At the r2SCAN+rVV10 level, arsenic on the iron site in Heusler Co2FeGe (1 in 8) shows a DOS within ~0.4 eV of EF of 0.280 states/eV per atom, an electron spin polarization in an energy window around EF of 9.48 %, a net spin magnetization integrated over the cell of 45 μ_B and a max. atomic spin moment ms of 3.161 μ_B.
According to HSE06, a (11-20) slab of ScYRb2S4 in #164 (7.8 Å film) has an average nearest-neighbor distance of 2.713 Å, a film thickness (nucleus to nucleus) of 6.941 Å and a shortest interatomic distance of 2.427 Å.
According to PBEsol, a (110) slab of Ag8Ni in #139 (12.0 Å film) has a calculated bandgap energy of 0.00 eV.
According to SevenNet-l3i5 (machine-learned potential), CoRhTi4 in #123 has a G_VRH of 37.16 GPa, a Young's modulus (Voigt–Reuss–Hill average) of 103.4 GPa, a second-order elastic constant C11 of 243.1 GPa, a second-order elastic constant C12 of 153.1 GPa, a second-order elastic constant C13 of 134.1 GPa and a second-order elastic constant C33 of 158.2 GPa.
According to r2SCAN+rVV10, a (010) slab of dicalcium manganate in #55 (4.6 Å film) has a max. atomic spin moment ms of 2.688 μ_B.
At the r2SCAN+SOC level, a neutral tellurium vacancy (site 3 of 4) in Pb7Se3Te4 in #1 (42-atom cell, from the pure elements) (remark: doubtful: it includes the strain energy of another functional's geometry) shows a defect formation energy of 1.98 eV.
According to PBEsol, V substituting for Si in Cu2HgSiS2Se2 in C2 (1 in 4) has a ΔE_sub of 0.01 eV.
According to PBEsol, a neutral antimony-on-indium antisite defect (next to 4 Sb) in Al4In3As4Sb3 in #1 (42-atom cell, from the pure elements) has a defect formation energy of 1.28 eV.
According to r2SCAN+SOC, the (110) surface of MoPt3Cu2 in P4/mmm (11.7 Å film) (remark: doubtful: it includes the strain energy of another functional's geometry) has a specific surface energy of 2.31 J m⁻².
According to r2SCAN, W3Nb in #71 has a cell volume per atom of 16.3 Å^3/atom.
According to r2SCAN+rVV10, Ga2NiRh4Y in #123 has a DOS within ~0.4 eV of EF of 0.454 states/eV per atom, an electron spin polarization in an energy window around EF of -42.92 % and a max. atomic spin moment ms of 1.011 μ_B.
According to HSE06, MoW4Nb in #12 has a DOS within ~0.2 eV of EF of 0.314 states/eV per atom.
At the HSE06 level, a (110) slab of CuTeSe in #198 (8.9 Å film) shows a work function Φ of 5.31 eV.
As measured, RbAuCl4 (C2/c) has an optical gap of 2.37 eV (layered ABX4 type, monoclinic, powder absorption spectroscopy). According to HSE06, rubidium tetrachloroaurate in #15 has a calculated max. energy gap near EF of 3.372 eV and a calculated energy separation between the highest filled and lowest empty states of 3.372 eV.
At the optPBE-vdW level, titanium on the hafnium site in V2TaHfGe2 in #99 (1 in 4) shows a DOS within ~0.4 eV of EF of 0.517 states/eV per atom.
At the BEEF-vdW level, a (100) slab of NiRuCaSi2 in #119 (5.9 Å film) (remark: doubtful: it includes the strain energy of another functional's geometry) shows a specific surface energy of 1.68 J m⁻².